Crystal	Symmetry	Functional	Result	experiment
BaMgAsH	P4/nmm	DFT (r2SCAN)	lowest optical-branch frequency at the BZ center (negative for an imaginary mode) 69.70 cm^-1	-
hexagonal CaRbCO3F	P-6m2	SevenNet-0+D3(BJ) (machine-learned potential)	V/N 15.2 Å3/atom	CaRbCO3F (P-62m): volume 15.51 Å³/atom (293 K, diffraction)